Task: estimate the LDA result for orthorhombic TiSiSe₂ [Pmm2].
Answer: cell volume per atom 19.1 A^3/atom

Task: estimate the GGA-PBE result for Sn [Pm-3m].
Answer: cell volume per atom 29.4 A^3/atom
In the lab, Sn (I41/amd) shows a volume of 27.05 Å³/atom (diffraction).

Q: What does MEAM (force field) give for Ni3Al4 [C2/m] (-0.5% uniaxial strain along [010]) (remark: doubtful: it relaxed to a cell whose proportions differ from the given one's by over 8%)?
A: The cell volume per atom is 13.9 A^3/atom.

Q: What does PET-OMat-S (machine-learned potential) give for orthorhombic Sc₃CoC₄ [Immm] (under uniaxial strain of -3% in the [100] direction, other dimensions fixed)?
A: The strain energy per atom is 9.012 meV atom⁻¹ and the longitudinal stress in uniaxial tension (+) or compression (−) is -8.975 GPa.

Q: What does LDA give for trigonal Ga₂S₂Se [P3̄m1]?
A: The DOS within ~0.2 eV of EF is 0.454 states/eV per atom.

Q: What does RPBE give for Heusler MnCo₂Ge?
A: The magnetization M is 1.25 μ_B/atom.
As measured, it has a saturation moment per atom of 1.33 μB (bulk).

Task: estimate the HSE06@PBE result for Al2PAs [R3m].
Answer: calculated electronic band gap 2.10 eV

Q: What does GGA-PBE give for trigonal ordered Ge₀.₇₅Si₀.₂₅ [P3m1]?
A: The cell volume per atom is 23.1 A^3/atom.

Task: estimate the LDA result for monoclinic Al₇N₂P₃As₂ [Cm] (pressure: 3 GPa).
Answer: cell volume per atom 16.6 A^3/atom

Q: What does LDA give for monoclinic Au₂Ni₃Sn₂ [Cm]?
A: The calculated electronic band gap is 0.00 eV.

Task: estimate the PBE+D3(BJ) result for a two-dimensional structure of ordered In₀.₅Al₀.₂₅Ga₀.₂₅Se₀.₅Te₀.₅.
Answer: calculated electronic band gap 1.23 eV

Task: estimate the GGA-PBEsol result for GeSiO4 [P21] (-1% biaxial strain in the (001) plane) (remark: without LO-TO splitting).
Answer: highest phonon wavenumber at q = 0 (without LO–TO splitting) 1132 1/cm

Q: What does Stillinger-Weber (force field) give for rhombohedral Zn₇S₂Se₅ [R3m]?
A: The c44 is 28.22 GPa, the VRH Poisson's ratio is 0.322, the speed of sound (longitudinal, polycrystalline) is 4.789 km/s, the transverse acoustic velocity vT in polycrystalline form is 2.453 km/s and the Debye characteristic temperature from elastic data is 292.3 K.

Q: What does GFN1-xTB (tight binding) give for 3R-tungsten disulfide [R3m] (biaxially strained by -3.6% in the (0001) plane, cell otherwise fixed)?
A: The electron band mass is 0.56 m_0.

Task: estimate the r²SCAN result for tetragonal ordered Zr₀.₅Hf₀.₅N [P4/mmm].
Answer: cell volume per atom 11.8 A^3/atom

Q: What does GGA-PBE give for MgZn3S4 [Amm2]?
A: The calculated minimum vertical band gap is 2.174 eV.
As measured, Zn0.75Mg0.25S (alloy, P63mc) has a band gap of 3.95 eV (film, 300 K, optical transmission).

Task: estimate the optB86b-vdW result for cubic Cr₂CoGa [Fm3̄m].
Answer: formation energy from the elements 0.19 eV per atom

Task: estimate the MACE-MPA-0 (machine-learned potential) result for cubic ordered PbHf₀.₅Ti₀.₅O₃ [Fm3̄m].
Answer: cell volume per atom 13.4 A^3/atom

Task: estimate the PET-MAD-S 1.6 (machine-learned potential) result for hexagonal ordered W₀.₂₅Mo₀.₇₅N [P6₃mc] (-2% (0001) biaxial strain).
Answer: strain energy per atom 12.07 meV atom⁻¹ and average in-plane stress (tensile positive) -10.12 GPa

Q: What does GGA-PBEsol give for tetragonal FePtPd₆ [P4/mmm] (in the FePtNi₆ lattice)?
A: The DOS within ~0.2 eV of EF is 0.984 states/eV per atom, the spin polarisation in the vicinity of the Fermi level is -1.73 % and the max. atomic spin moment ms is 2.758 μB.

Q: What does GGA-PBE give for tetragonal ordered W₀.₅Mo₀.₅Ge₀.₅Si₁.₅ [P4mm] (+3.6% (001) biaxial strain)?
A: The calculated electronic band gap is 0.00 eV.

Q: What does GGA-PBEsol give for tetragonal Pb₂TiTaO₆ [P4/mmm] (pressure: 12 GPa)?
A: The DOS within ~0.2 eV of EF is 0.259 states/eV per atom.

Task: estimate the PET-MAD-S 1.6+D3(BJ) (machine-learned potential) result for rhombohedral PbSiP₂ [R3m] (+0.8% (0001) biaxial strain).
Answer: cell volume per atom 26.9 A^3/atom

Q: What does MACE-MPA-0 (machine-learned potential) give for a two-dimensional structure of BiSbTe₃ (remark: without LO-TO splitting)?
A: The highest phonon wavenumber at q = 0 (without LO–TO splitting) is 174 1/cm.

Task: estimate the r²SCAN result for monoclinic GaB₂N₂P [Cm] (remark: doubtful: it includes the strain energy of another functional's geometry).
Answer: formation energy from the elements -0.45 eV per atom

Q: What does r²SCAN give for monoclinic ordered W₀.₇₅Mo₀.₂₅Si₂ [P2/m] (-1.5% (010) biaxial strain)?
A: The DOS within ~0.4 eV of EF is 0.089 states/eV per atom, the strain energy per atom is 11.99 meV atom⁻¹ and the average in-plane stress (tensile positive) is -9.791 GPa.

Task: estimate the PBE+D3 result for trigonal Bi₆Te₅Se [P3m1] (biaxially strained by -3% in the (0001) plane, cell otherwise fixed) (remark: doubtful: it includes the strain energy of another functional's geometry).
Answer: strain energy per atom 32.79 meV atom⁻¹

Q: What does MACE-MPA-0 (machine-learned potential) give for cubic ordered In₀.₇₅Ga₀.₂₅Sb [P4̄3m]?
A: The cell volume per atom is 34.4 A^3/atom.

Task: estimate the GGA-PBEsol result for rhombohedral CaZn₃O₄ [R3m].
Answer: cell volume per atom 13.0 A^3/atom

Q: What does r²SCAN+rVV10 give for Heusler MnRh₂Sn [Fm3̄m]?
A: The DOS within ~0.2 eV of EF is 0.293 states/eV per atom, the average Fermi velocity is 6.225 10⁵ m/s, the spin polarisation in the vicinity of the Fermi level is 58.91 % and the max. atomic spin moment ms is 3.996 μB.

Task: estimate the GGA-PBE result for cubic ordered Sc₀.₇₅Al₀.₂₅N [Pm3̄m].
Answer: cell volume per atom 10.9 A^3/atom

Task: estimate the PBE+U result for rhodochrosite (MnCO3) [R-3c] (remark: not the ground state).
Answer: max. atomic spin moment ms 4.706 μB
In the lab, it shows an ordered moment of 5 μB (calcite, for Mn).